| Compound | Symmetry | Method | Volume [Å³ per atom] | lab value |
|---|---|---|---|---|
| Bi2PbAgK4 | Pma2, no. 28 | r2SCAN+rVV10 | 37.2 | - |
| KSbH2 | C2, no. 5 | r2SCAN+rVV10 | 23.9 | - |
| Tl3VO4 | Imm2 | r2SCAN+rVV10 | 18.9 | - |
| PtCaSi | F-43m, no. 216 | r²SCAN | 21.1 | - |
| ScNiGe | Pnma | r2SCAN+rVV10 | 15.3 | - |
| Ga2MgS4 | P-3m1, no. 164 | optB86b-vdW | 20.9 | Ga2MgS4 (C2/c): volume = 20.81 Å³/atom (diffraction) |
| Nb2HTe4 | R3m, no. 160 | r²SCAN | 24.9 | - |
| MgKH3 | Pm-3m, no. 221 | HSE | 12.8 | volume = 13.04 Å³/atom (diffraction) |